Simulation summary

Compound	Symmetry	Case	Theory	Remark	Result	experiment
orthorhombic Mn5FeSn2	Amm2, orthorhombic	under 15 GPa pressure	r²SCAN	doubtful	density of states within about 0.2 eV of the Fermi energy 0.694 states/eV per atom; near-EF spin polarization 11.62 %	-
trigonal WPtSe2Te2	P3m1, trigonal	-	LDA+SOC	-	density of states within about 0.2 eV of the Fermi energy 0.465 states/eV per atom	-
monoclinic Ag2CuSn	P21/m, monoclinic	-	GGA-PBE	-	density of states within about 0.2 eV of the Fermi energy 0.248 states/eV per atom	-
ScTaP2Cl2	P-6m2	-	rev-vdW-DF2	-	density of states within about 0.2 eV of the Fermi energy 0.594 states/eV per atom	-
titanium diselenide	-	2D sheet	r²SCAN+D3(BJ)	doubtful	density of states within about 0.2 eV of the Fermi energy 0.192 states/eV per atom	-
TiNbCu4	Amm2	-	r²SCAN	-	density of states within about 0.2 eV of the Fermi energy 0.530 states/eV per atom	-
orthorhombic TaNbN2	Imm2, orthorhombic	-	LDA	-	density of states within about 0.2 eV of the Fermi energy 0.079 states/eV per atom	-
hexagonal Rh6PbGe	P-6m2, hexagonal	-	GGA-PBE	-	density of states within about 0.2 eV of the Fermi energy 0.860 states/eV per atom	-
orthorhombic Ag3AuCu2Sn2	Amm2, orthorhombic	under biaxial strain of -2.25% in the (001) plane	GGA-PBEsol	-	density of states within about 0.2 eV of the Fermi energy 0.260 states/eV per atom; ⟨σ∥⟩ (tension positive) -2.586 GPa	-
CoIr2Si6	P-3m1	-	GGA-PBEsol	-	density of states within about 0.2 eV of the Fermi energy 0.323 states/eV per atom	-
cubic palladium	Fm-3m, cubic	-	RPBE+SOC	-	density of states within about 0.2 eV of the Fermi energy 2.040 states/eV per atom; mean magnitude of the group velocity on the Fermi surface 2.886 10⁵ m/s	-
WSbCl	P-6m2	-	LDA	-	density of states within about 0.2 eV of the Fermi energy 0.744 states/eV per atom	-
rhombohedral GeSb2Se4	R-3m, rhombohedral	-	r²SCAN	-	density of states within about 0.2 eV of the Fermi energy 0.345 states/eV per atom	-
LiCuSi2	Cmcm	-	LDA	-	density of states within about 0.2 eV of the Fermi energy 0.189 states/eV per atom	-
cubic Mn3GeC	Pm-3m, cubic	-	GGA-PBEsol	-	density of states within about 0.2 eV of the Fermi energy 0.685 states/eV per atom; near-EF spin polarization -37.08 %; maximum local spin moment 0.918 μB	-
AuMn	Pm-3m	on the lattice of VMn	GGA-PBEsol	-	density of states within about 0.2 eV of the Fermi energy 1.098 states/eV per atom; mean magnitude of the group velocity on the Fermi surface 3.605 10⁵ m/s; near-EF spin polarization -48.42 %; C11 401.5 GPa; C12 469.5 GPa; C44 226.1 GPa	-
tetragonal MoGaAs	I4mm, tetragonal	+1.6% (110) biaxial strain, out-of-plane dimension fixed	r²SCAN	-	density of states within about 0.2 eV of the Fermi energy 0.176 states/eV per atom; mean magnitude of the group velocity on the Fermi surface 3.656 10⁵ m/s	-
trigonal TaNbC	P3m1, trigonal	under biaxial strain of -0.75% in the (0001) plane	LDA	-	density of states within about 0.2 eV of the Fermi energy 0.317 states/eV per atom; ΔE vs. the undeformed cell 2.411 meV per atom; ⟨σ∥⟩ (tension positive) -4.206 GPa	-
orthorhombic vanadium(III) oxychloride	Pmmn, orthorhombic	under biaxial strain of -1.6% in the (001) plane	LDA	-	density of states within about 0.2 eV of the Fermi energy 1.038 states/eV per atom; near-EF spin polarization 100 %; maximum local spin moment 1.794 μB	VOCl (Pmmn): ordered moment = 1.3 μB (for V, roughly, at 2 K, by neutron diffraction, on a powder)
MoSi2-type Cr2Al	-	-	r²SCAN	-	density of states within about 0.2 eV of the Fermi energy 0.771 states/eV per atom; mean magnitude of the group velocity on the Fermi surface 3.059 10⁵ m/s	-
TaWMoS6	-	sheet, +2.4% biaxial strain in its plane	rev-vdW-DF2	-	density of states within about 0.2 eV of the Fermi energy 0.254 states/eV per atom	-
L21 MnRu2Si	-	under biaxial strain of +1.5% in the (001) plane	GGA-PBE	-	density of states within about 0.2 eV of the Fermi energy 0.580 states/eV per atom; mean magnitude of the group velocity on the Fermi surface 2.946 10⁵ m/s; near-EF spin polarization 95.42 %; maximum local spin moment 2.853 μB	-
trigonal PbSiCSn	P3m1, trigonal	-	GGA-PBEsol	-	density of states within about 0.2 eV of the Fermi energy 0.326 states/eV per atom	-
cubic Ag3Sn	Pm-3m, cubic	keeping the Pt3Sn lattice	GGA-PBE	-	density of states within about 0.2 eV of the Fermi energy 0.269 states/eV per atom; mean magnitude of the group velocity on the Fermi surface 12.21 10⁵ m/s	-